Formula  Space group  Method  Result  expt.
Ca5Si3  I4/mcm  r2SCAN  Si–Si nearest-neighbor distance 2.42 angstrom; closest Ca–Si contact distance 3.04 angstrom  -
Sr2YIrO6  Fm-3m  r2SCAN  B/G 2.54; P-wave velocity VP 6.00 km s⁻¹; vt 3.05 km s⁻¹; vm 3.42 km s⁻¹; θD 422 K; glass limit of κ_lat 1.2 W/(m·K)  Sr2YIrO6 (P21/c): Debye temperature = 426 K (from the heat capacity, on single crystals)
ScPtGa  Pnma  r2SCAN  magnitude of CQ(Ga) 43.5 MHz; highest Ga NQR frequency 21.8 MHz  -
C11H10ClNO2S  P-1  r2SCAN+rVV10 shifted to the HSE06 gap  static index of refraction (electronic only) 1.75; high-frequency dielectric constant 3.07; refractive index at 589 nm 1.79; long-wavelength Δn 0.324; Δn at 589 nm 0.357; Abbe coefficient 27  -